| formula | space group | experiment | theory | volume per atom [A^3/atom] |
|---|---|---|---|---|
| ScAu | Pm-3m | volume 19.14 Å³/atom (diffraction) | r2SCAN+rVV10 | 19 |